Calculations on NaCl-type LuN with OFR2 yield a formation energy of -2.00 eV per atom. As measured, it has a formation enthalpy of -72.2 kcal/mol (NaCl type).

Calculations on rocksalt LaS (space group Fm-3m) with vdW-DF2 yield an elastic constant C33 of 162 GPa, an elastic constant C44 of 21.6 GPa and an elastic constant C66 of 21.6 GPa.

With DFT-r2SCAN, we obtain for spinel Ti₂LiO₄ a cohesive energy of 6.29 eV per atom.

Calculations on tetragonal LaOBr (space group P4/nmm) with optB88-vdW yield a formation energy of -3.21 eV per atom.

With DFT-HSE06, we obtain for orthorhombic Cu₄YBa₂O₈ (space group Cmmm) an elastic constant C33 of 204 GPa, an elastic constant C44 of 2.7 GPa and an elastic constant C66 of 56.7 GPa.

Calculations on cubic Mg₂Si (space group Fm-3m) with AM05 yield an elastic constant C33 of 118 GPa, an elastic constant C44 of 46.3 GPa and an elastic constant C66 of 46.3 GPa. When it is measured, the C44 is 46.4 GPa.

Calculations on trigonal Ta₄Ba₅O₁₅ (space group P-3m1) with PBE+D3 yield a lattice constant a of 5.802 Å and a lattice constant c of 11.843 Å. As measured, it has a = 5.776, c = 11.82 Å (diffraction).

Calculations on HoCoO3 (space group Pnma) (on the r2SCAN+U structure) with mTASK (remark: 4f levels left out) yield a calculated least direct gap of 1.35 eV.

Calculations on La2ZrS5 (space group Pnma) (on the r2SCAN structure) with HISS yield a calculated least direct gap of 2.23 eV.

With r2SCAN+rVV10, we obtain for α-GaAgO₂ a calculated band gap of 1.10 eV. Measurements on GaAgO2 (R-3m) find a band gap of 2.38 eV (α, delafossite).

Calculations on iseite (Mo₃Mn₂O₈) with AM05 yield a spin moment of Mn of 3.86 μB and a spin moment of Mo of 0.01 μB. Experimentally, it has an ordered moment of 4.2 μB (for Mn, 2 K, neutron powder diffraction).

Calculations on rhombohedral CrBr₃ with r2SCAN+D3 (remark: D3 may have made this false) yield a calculated band gap of 2.03 eV. Measurements on it find an optical gap of 1.68 eV (4.2 K, optical absorption).

With B3LYP, we obtain for orthorhombic Li₂GeO₃ (space group Cmc2₁) a highest phonon at Γ with LO-TO splitting of 889 cm⁻¹.

With vdW-DF3-opt2, we obtain for vysotskite (PdS) a formation energy of -0.43 eV per atom. When it is measured, the formation enthalpy is -75 kJ/mol.

Calculations on cubic C (space group Fd-3m) with r2SCAN+rVV10 yield a lattice constant a of 3.558 Å. Experiment gives it a = 3.568 Å (cubic (diamond)).

Calculations on FeB-type LaSi (space group Pnma) with r2SCANh yield a net magnetic moment of 0.24 μB per atom.

Calculations on orthorhombic AuCdCsS₂ (space group Cmme) with MS2 yield a formation energy of -0.73 eV per atom.

Calculations on orthorhombic In₂La₂BaS₇ (space group Pbam) with DFT-HSE06 yield a calculated band gap of 2.30 eV.

Calculations on orthorhombic ScNdO₃ (space group Pnma) with BLYP yield a formation energy of -3.60 eV per atom.

With DFT-HSE06, we obtain for rhombohedral CrSc₃O₆ (space group R-3) a formation energy of -3.40 eV per atom.

With PET-OMAD, harmonic, on a structure that the potential relaxed and DFT didn't, we obtain for fluorite CaF₂ (remark: without LO-TO splitting) a highest zone-center phonon frequency of 317 cm⁻¹. Experiment gives CaF2 (Fm-3m) a highest zone-centre phonon of 323 cm⁻¹ (fluorite, single crystal, 300 K, Raman spectroscopy).

With optB86b-vdW, we obtain for Na2Ti2Sb2O (space group I4/mmm) a net magnetic moment of 0.00 μB per atom.

With DFT-PBEsol, we obtain for orthorhombic Ni₁₂LaB₆ (space group Cmc2₁) a net magnetic moment of 0.00 μB per atom.

With r2SCAN-L, we obtain for rock-salt NaCl (space group Fm-3m) a formation energy of -2.04 eV per atom. As measured, it has a formation enthalpy of -411.15 kJ/mol, or -2.1307 eV/atom (halite, 298 K).